{"formula": "Cs2AuInBr6", "sg": "P4/mmm, no. 123", "case": "same cell size and shape as Cs2AuInI6", "xc": "DFT (PBEsol)", "remark": "doubtful", "density of states within about 0.2 eV of the Fermi level [states/eV per atom]": 0.101}
{"formula": "hexagonal close-packed Zn", "case": "+2% [0001] uniaxial strain", "xc": "PET-OMat-S (machine-learned potential)", "remark": "doubtful: it relaxed to a cell whose proportions differ from the given one's by over 8%", "volume [Å³ per atom]": 15.1, "observed": "unstrained Zn (P63/mmc): volume 15.21 Å³/atom (diffraction)"}